Simulation summary

formula, space group, case, theory, result, measured
rhombohedral gallium monophosphide (GaP), #166, (0001) plane strained biaxially by +1.5%, DFT (LDA), average volume per atom 20.6 Å³/atom, unstrained GaP (F-43m): volume = 20.24 Å³/atom (diffraction)
Sr2PdO3, Immm, -1% uniaxial strain along [001], DFT (r2SCAN), d_max from O to its first coordination shell 2.041 Å; average lateral strain 0.247 %, -
tetragonal ZnSnO₂, #99, -, PBE+D3(BJ), ΔEf -1.13 eV/atom, -
antiperovskite Co₃GaN, -, -, DFT (PBE), D(E) averaged from about 0.2 eV below to about 0.2 eV above EF 0.627 states/eV per atom; spin polarization near EF -24.34 %; largest atomic spin magnetic moment 0.786 μ_B, -
Pb3CdTe4, P4/mmm, -, GFN1-xTB (tight binding), ΔE relative to the Imma configuration 5.876 meV/atom, -
trigonal Bi₂Se, #164, -, rVV10, average volume per atom 32.5 Å³/atom, -
wurtzite-derived beryllium silicon nitride, -, -, DFT (r2SCAN), directionally averaged hole effective mass (harmonic mean) 0.818 mₑ, -
tetragonal Fe₆PtPd₅, #123, -, EAM (force field), average volume per atom 13.3 Å³/atom, -
MoSe2, Pa-3, on the lattice of RuSe2, DFT (PBEsol), mean NN distance 2.446 Å; average Mo-site bond length (6 nearest neighbors) 2.446 Å, -
TiNiAl2, P3m1, -, SevenNet-l3i5 (machine-learned potential), bulk modulus K 114 GPa, -
tetragonal Pb₃Zr₂O₇, #139, -, mBJ, conduction-band effective mass 0.50 mₑ, -
PbCaRu2O6, I-42m, -2% uniaxial strain along [100], DFT (PBE), total magnetic moment per atom 0.34 μ_B/atom, -